DFT results

rev-vdW-DF2 run on 1T-PtS2 (remark: without LO-TO splitting) finished: top zone-centre optical mode = 333 1/cm [lab value: PtS2 (P-3m1): highest zone-centre phonon = 343 cm⁻¹ (film, Raman)]
r2SCAN0 run on roquesite (CuInS2) finished: calculated energy band gap = 2.1 eV [lab value: band gap = 1.5 eV (chalcopyrite, 298 K)]
r2SCAN run on W2P3 (space group P-6m2) finished: formation energy per atom = -0.4 eV/atom
HSE06 run on MnCo3B2 (space group Fmm2) finished: calculated energy band gap = 0.0 eV
r2SCAN run on K3SbS3 (space group R3m) finished: density = 2.594 g/cm³, average distance from each atom to its closest neighbor = 2.739 Å, lattice constant a = 10.80 Å, c = 6.378 Å, mean radius of the first coordination shell around the sulfur site = 2.422 Å
PBEsol run on Hf2MnPd (space group Fm-3m) finished: K0 = 175 GPa
PBEsol run on MnMo3Co4 (space group I4/mmm) (remark: doubtful) finished: net spin moment = 0.1 μ_B/atom
PBEsol run on Ga2Al4P3As3 (space group P-4m2) (remark: without LO-TO splitting) finished: top zone-centre optical mode = 448 1/cm
HSE12s+SOC run on WSO2 (space group Cmmm) finished: density of states within about 0.4 eV of the Fermi energy = 0.203 states/eV per atom
r2SCAN+rVV10+SOC run on NaAgYInI6 (space group R3) finished: harmonic mean of the directional hole effective masses = 1.422 m_0, ΔE_mix vs. R3 Na2YInI6 and R3 Ag2YInI6 = 2.970 meV/atom
BEEF-vdW run on ScAgCuIn (space group F-43m) finished: average volume per atom = 19 Å³ per atom
PBEsol+SOC run on EuIr3B2 (space group P6/mmm) finished: calculated energy band gap = 0.0 eV
r2SCAN+rVV10 run on MnZrF6 (space group R-3), on the lattice of MnVF6 finished: net spin moment = 0.6 μ_B/atom
r2SCAN run on Sc4TiC4 (space group I4/m) finished: phonon-induced electrical resistivity parallel to the basal plane at room temperature = 75.50 uOhm cm, 300 K lattice-scattering resistivity along c = 109.1 uOhm cm, e-ph coupling constant = 0.881, electron mean free path λ (300 K) = 2.538 nm
optB86b-vdW run on SrRhZn (space group Imma) finished: average volume per atom = 20 Å³ per atom
HSE06+D3 run on SiCl2 (space group Pnma) finished: lattice constant a = 6.795 Å, b-axis length = 3.972 Å, c = 13.06 Å, density = 1.865 g/cm³, average distance from each atom to its closest neighbor = 2.042 Å, average distance between Si and its 2 nearest neighbours = 2.042 Å
HSE06 run on chalcopyrite CuInTe2, under uniaxial strain of -3% in the [100] direction, other dimensions fixed finished: calculated min. direct gap = 1.048 eV, E_strained − E_unstrained = 5.596 meV/atom, uniaxial stress (+ tensile, − compressive) = -1.996 GPa [lab value: unstrained CuInTe2 (chalcopyrite, I-42d): band gap = 0.95 eV (298 K)]
HSE06 run on Ba3SiO (space group Imma) finished: calculated min. direct gap = 0.382 eV
r2SCAN run on Ba2GaNbO6 (space group Fm-3m), (111) in-plane biaxial strain of +1.5% finished: lowest zone-center optical phonon frequency (negative if imaginary) = 122.2 1/cm, mean clamped-ion dielectric constant = 4.729, directionally averaged long-wavelength refractive index = 2.175, optical birefringence (extraordinary minus ordinary) = -0.012
LDA run on wurtzite ZnSe (space group P63mc), under an applied pressure of 4 GPa finished: calculated energy band gap = 1.5 eV [lab value: ZnSe (wurtzite, P63mc) at ambient pressure: band gap = 2.83 eV (300 K, direct)]
PET-OMat-S (machine-learned potential) run on Fe2Pd (space group Fd-3m) finished: Voigt–Reuss–Hill shear modulus = 70.64 GPa, modulus of elasticity (Hill average) = 182.5 GPa, single-crystal elastic constant C11 = 216.8 GPa, single-crystal elastic constant C12 = 110.6 GPa, single-crystal elastic constant C44 = 85.50 GPa, ν_VRH = 0.292
MS1 run on CaNiO2 (space group Cmcm) (remark: doubtful: it includes the strain energy of another functional's geometry) finished: formation energy per atom = -2.0 eV/atom
PET-MAD-S 1.6 (machine-learned potential) run on NaSrRhF6 (space group P312) finished: single-crystal elastic constant C44 = 36.59 GPa, ν_VRH = 0.344, longitudinal wave speed cL in a polycrystal = 4.578 km/s, polycrystalline transverse sound velocity = 2.232 km/s, ΘD (elastic) = 302.1 K
r2SCAN+D4 run on ZnMg3SeTe3 (space group Pmm2) finished: mean clamped-ion dielectric constant = 5.407, directionally averaged long-wavelength refractive index = 2.325
PBEsol run on TiMoCN (space group P4mm) finished: density of states within about 0.2 eV of the Fermi energy = 0.526 states/eV per atom, Voigt–Reuss–Hill shear modulus = 165.6 GPa, modulus of elasticity (Hill average) = 423.4 GPa, single-crystal elastic constant C11 = 522.0 GPa, single-crystal elastic constant C12 = 288.5 GPa, single-crystal elastic constant C13 = 158.3 GPa
PBEsol run on ordered AgTe0.25S1.75 (space group P1) finished: average volume per atom = 21 Å³ per atom
PBE0 run on LuAlSi2O7 (space group C2) finished: calculated energy band gap = 7.5 eV
r2SCAN run on VFe (space group P21/m) (remark: not the ground state; doubtful) finished: net spin moment = 0.6 μ_B/atom [lab value: VFe (CuZn type, Pm-3m): saturation moment per atom = 0.49 μB (0 K, ordered state)]
r2SCAN run on SnPb2CGe2 (space group I-4m2) (remark: without LO-TO splitting) finished: top zone-centre optical mode = 414 1/cm
r2SCAN run on Sr2LaNbO6 (space group C2/m) finished: calculated energy band gap = 3.7 eV
SOGGA run on CsMgH2F (space group P4/mmm) finished: static dielectric constant ε0 = 10
HSE06 run on MoAlB4 (space group P6/mmm) finished: average volume per atom = 9 Å³ per atom